DFT results

According to PBE0@PBE, tetragonal barium lead hafnium oxide (BaPbHf₂O₆) in P4/mmm, tetragonal (-1% (001) biaxial strain) has a calculated lowest direct bandgap of 5.647 eV.
At the DFT-HSE06 level, HfTiI8 in P2 shows a calculated lowest direct bandgap of 2.019 eV.
According to LDA (VWN), trigonal lanthanum yttriate (LaYO₃) in P3m1, trigonal (-2.4% (0001) biaxial strain) has a calculated lowest direct bandgap of 4.373 eV.
At the LDA (VWN) level, monoclinic Pb₄S₂SeTe in Pm, monoclinic (+1.5% (100) biaxial strain) shows a calculated lowest direct bandgap of 0.513 eV.
At the DFT (LDA) level, Nb2S5 in Pbam shows a calculated lowest direct bandgap of 0.306 eV.
According to DFT-PBEsol, LuNbO4 in P-4m2 (at 16 GPa) has a calculated lowest direct bandgap of 1.899 eV.
At the GW (G₀W₀@PBE) level, orthorhombic strontium titanium oxide (SrTiO₃) in Amm2, orthorhombic (uniaxial [100] strain of +1.6%, laterally clamped) shows a calculated lowest direct bandgap of 3.782 eV. As measured, unstrained SrTiO3 (cubic perovskite, Pm-3m) has a smallest direct gap of 3.77 eV (single crystal, 300 K, spectroscopic ellipsometry).
According to HSE06@PBE, monoclinic AgNaGeS₃ in P2₁, monoclinic has a calculated lowest direct bandgap of 2.601 eV.
According to GW (G₀W₀@PBE), trigonal scandium indium gallium nitride (ScIn₂GaN₄) in P3m1, trigonal (under 5 GPa) has a calculated lowest direct bandgap of 1.562 eV.
At the DFT-HSE06 level, LiBO2 in P21/c shows a calculated lowest direct bandgap of 7.454 eV. Experimentally, it has an optical gap of 7.56 eV (vacuum-UV transmission cutoff).
At the r2SCAN0 level, monoclinic LaScSi₂O₇ in C2, monoclinic shows a calculated lowest direct bandgap of 7.821 eV.
At the HSE06@PBE level, 6H-ZnS in P63mc shows a calculated lowest direct bandgap of 3.573 eV. In experiments on it, the band gap is 3.84 eV (6H).
According to PBE0, AlNbO4 in Pbcn (-1.2% biaxial strain in the (001) plane) has a calculated lowest direct bandgap of 5.111 eV.
According to HSE06@PBE, Na2AgI3 in P-3m1 (-0.8% biaxial strain in the (0001) plane) has a calculated lowest direct bandgap of 3.587 eV.
According to SCAN, rhombohedral HgCdSSe in R3m, rhombohedral (-1% (0001) biaxial strain) (remark: doubtful: the gap is so narrow that the bands may be crossed or inverted) has a calculated lowest direct bandgap of 0.061 eV.
According to PBE0, zinc-blende tin monocarbide (remark: doubtful: the pseudopotential, basis or grid may have caused an error) has a calculated lowest direct bandgap of 3.271 eV.
At the HSE06@PBE level, rhombohedral Al₂PSb in R3m, rhombohedral (-3% strain applied along the [0001] axis) shows a calculated lowest direct bandgap of 1.014 eV.
At the mBJ level, tetragonal lithium tantalum niobium oxide (Li₂TaNbO₆) in P4/m, tetragonal (under 8 GPa) shows a calculated lowest direct bandgap of 3.375 eV.
According to DFT-PBEsol, Zn5S2Se2Te in I-4m2 has a calculated lowest direct bandgap of 1.093 eV.
At the HSE06@PBE level, monoclinic Ge₄S₂SeTe in Pm, monoclinic (+1% (001) biaxial strain) shows a calculated lowest direct bandgap of 1.190 eV.
According to GW (G₀W₀@PBEsol), trigonal magnesium zinc oxide (MgZn₃O₄) in P3m1, trigonal (+2% (0001) biaxial strain) has a calculated lowest direct bandgap of 2.514 eV. When MgZn3O4 (alloy, P63mc) is measured, the band gap is 3.83 eV (film, optical absorption).
At the HSE06@PBE level, orthorhombic HfGeTe₄ in Cmc2₁, orthorhombic (+0.75% (010) biaxial strain) shows a calculated lowest direct bandgap of 0.565 eV.
According to DFT-HSE06, PbHgS2 in P3m1 has a calculated lowest direct bandgap of 1.741 eV.
According to DFT-r2SCAN, orthorhombic rubidium sodium lithium oxide (RbNaLi₂O₂) in Pmn2₁, orthorhombic has a calculated lowest direct bandgap of 2.105 eV.